| Formula | Space group | Case | Method | Remark | Result | observed |
|---|---|---|---|---|---|---|
| CaPb2Br5Cl | Cm | - | r2SCAN+rVV10 | - | hole eff. mass (directional harmonic avg.) 1.981 m₀; maximum zone-centre vibrational frequency of the computational cell 236.6 cm-1; mixing energy relative to CaPb2Br6 and CaPb2Cl6 in the C2/m structure -3.400 meV atom⁻¹ | - |
| Ag3AuS2 | R32, no. 155 | - | TPSSh | - | computed Eg (direct) 2.237 eV | - |
| LaCo2Al | R-3m | on the lattice of LaPd2Al | r2SCAN meta-GGA | - | wavenumber of the lowest-lying optical phonon at the Brillouin zone centre (negative if imaginary) 58.65 cm-1 | - |
| Zr4GaZnC2 | P-6m2 | - | PET-OMAD-S (machine-learned potential) | - | c44 51.66 GPa; Poisson's ratio (Voigt–Reuss–Hill average) 0.270 | - |
| AlOSc3 | Cmmm, no. 65 | - | HSE06 hybrid DFT | - | E_f -1.5 eV/atom | - |
| Co2GaY3 | P4/mmm, no. 123 | - | DFT (PBEsol) | - | D(E) averaged from about 0.2 eV below to about 0.2 eV above EF 0.564 states/eV per atom; spin polarisation of the electronic states near the Fermi level 13.55 %; largest local magnetic moment (spin contribution) 0.696 μB | - |
| GeHf2SiTi2 | P4mm, no. 99 | - | WC | - | D(E) averaged from about 0.2 eV below to about 0.2 eV above EF 0.824 states/eV per atom | - |
| copper(I) tetracyanoborate (CuBC4N4) | P-43m, no. 215 | under biaxial strain of +1.2% in the (111) plane | r2SCAN meta-GGA | - | cell volume per atom 16 Å³/atom | - |
| CMgY3 | Pm-3m, no. 221 | - | r2SCAN+SOC | doubtful: the average over energy may be far from the value at the Fermi level itself, and can even change the other way | D(E) averaged from about 0.2 eV below to about 0.2 eV above EF 1.227 states/eV per atom | - |
| LiNaSe | P4_2/mmc, no. 131 | - | DFT-LDA | - | computed Eg (direct) 2.333 eV | - |
| Bi4O4Se3 | Amm2, no. 38 | - | mBJ | - | computed Eg (direct) 1.635 eV | - |
| Co8Pd | I4/mmm, no. 139 | - | DFT (PBEsol) | without LO-TO splitting | highest optical phonon frequency at Γ 290 cm-1 | - |
| AgPdZr | P4/nmm, no. 129 | - | r2SCAN+SOC | - | D(E) averaged from about 0.2 eV below to about 0.2 eV above EF 0.588 states/eV per atom | - |
| BaNO2Ta | P4mm, no. 99 | - | DFT (PBEsol) | - | c33 152.3 GPa; c44 105.0 GPa; Poisson's ratio (Voigt–Reuss–Hill average) 0.232; aggregate compressional wave velocity VP 5.687 km/s; transverse acoustic velocity vT in polycrystalline form 3.361 km/s; ΘD (elastic) 461.2 K | - |
| Ba2O9V3 | P2_1, no. 4 | under uniaxial strain of +1.5% in the [001] direction | HSEsol | - | largest local magnetic moment (spin contribution) 0.772 μB | - |
| niobium(II) sulfide (NbS) | P-6m2, no. 187 | - | HSE06 hybrid DFT | - | cell volume per atom 15 Å³/atom | volume 15.55 Å³/atom (diffraction) |
| BaCuZn | P-6m2, no. 187 | in the BaAuCu lattice | r2SCAN meta-GGA | - | c-axis resistivity scaling figure of merit (ρ0λ) 14.99 10⁻¹⁶ Ω m² | - |
| AgMg2Y | F-43m, no. 216 | - | r2SCAN meta-GGA | - | E_f -0.2 eV/atom | - |
| LiO8 | Cm | at 1.5 GPa | r2SCAN meta-GGA | doubtful: two programs disagree under PBEsol | b-axis lattice constant 5.819 angstrom; longest Li bond length in the first coordination shell 2.195 angstrom | - |
| F6MnMo | R-3, no. 148 | - | PBEsol+SOC | - | D(E) averaged from about 0.2 eV below to about 0.2 eV above EF 0.783 states/eV per atom; largest local magnetic moment (spin contribution) 4.441 μB; largest absolute orbital contribution to an atom's magnetic moment 0.203 μB | - |
| MgBi4O8 | P-1 | -2% biaxial strain in the (001) plane | HSE06 hybrid DFT | - | longest O bond length in the first coordination shell 2.377 angstrom; perpendicular strain ε⊥ along the (001) normal 1.359 % | - |
| GeSi3Y4 | Cm, no. 8 | - | PET-OMat-S (machine-learned potential) | - | E_f -0.9 eV/atom | - |
| In2Pb | C2/m, no. 12 | - | DFT-LDA | without LO-TO splitting | highest optical phonon frequency at Γ 102 cm-1 | - |
| In4Al3N7 | R3m | - | HSE06 hybrid DFT | - | mass density 5.721 g/cc; ⟨dNN⟩ 1.986 angstrom; a-axis lattice constant 3.332 angstrom; c lattice constant 57.82 angstrom; ⟨dNN⟩ (N site, 4-fold coordination) 2.052 angstrom | - |
| YLuPdZnO6 | R3 | - | HSE06 hybrid DFT | - | computed bandgap 3.4 eV | - |
| Ag7Ni | Fm-3m, no. 225 | - | DFT-LDA | - | cell volume per atom 15 Å³/atom | - |
| Au2Br4CsRb5 | C2/m, no. 12 | under biaxial strain of -0.5% in the (001) plane | r2SCAN meta-GGA | - | computed bandgap 3.5 eV | - |
| AlSiCN | P3m1 | -3% biaxial strain in the (11-20) plane | DFT (PBEsol) | without LO-TO splitting | highest optical phonon frequency at Γ 834 cm-1 | - |
| RbSeTl | R3m, no. 160 | - | DFT-LDA | - | incompressibility 21 GPa | - |
| AgScSrTe3 | Cmcm, no. 63 | - | HSE06 hybrid DFT | - | average electron effective mass 0.57 m₀ | - |
| GaB2Sb3 | P3m1 | - | r2SCAN+D4 | - | computed bandgap 0.0 eV | - |
| Cd2Mg2O5Zn | Imm2, no. 44 | - | DFT (PBEsol) | - | cell volume per atom 13 Å³/atom | - |